Calculated properties

Compound & Symmetry & Case & Functional & Remark & Calculated min. direct gap [eV] & experiment \\
\hline
BaSr2MgSi2O8 & P-3m1 & on the lattice of BaCa2MgSi2O8 & r2SCAN & - & 6.242 & - \\
AlSbO$_4$ & P3$_1$21 & - & HSE06 & - & 4.777 & - \\
AlTaO4 & C2/c & - & DD-RSH-CAM & - & 6.274 & - \\
Mo$_3$SSe$_4$Te & Cm & - & HSE06+D3(BJ) & - & 1.847 & - \\
MgZn5CdTe7 & Cm & - & GW (G₀W₀@r2SCAN) & - & 2.401 & - \\
MgZn3Se2Te2 & P3m1 & at 8 GPa & r2SCANh+SOC & - & 1.832 & - \\
ScInAlN$_3$ & P3m1 & at 8 GPa & DD-PBE0 & - & 3.189 & - \\
zinc-blende SiGe & - & - & PBEsol & - & 1.634 & - \\
AgAlS$_2$ & P3m1 & -0.5% biaxial strain in the (10-10) plane & PBEsol & - & 1.938 & unstrained AgAlS2 (I-42d): band gap 3.13 eV (single crystal, room-temperature gap) \\
Zn$_2$HfSnO$_6$ & R3 & - & GW (G₀W₀@PBEsol) & - & 4.259 & - \\
ZrPdGe & F$\bar{4}$3m & on the lattice of TiPdGe & r2SCAN & - & 1.520 & - \\
Ga$_2$Al$_2$AsSb$_3$ & P3m1 & - & LAK & doubtful: the gap is so narrow that the bands may be crossed or inverted & 0.028 & - \\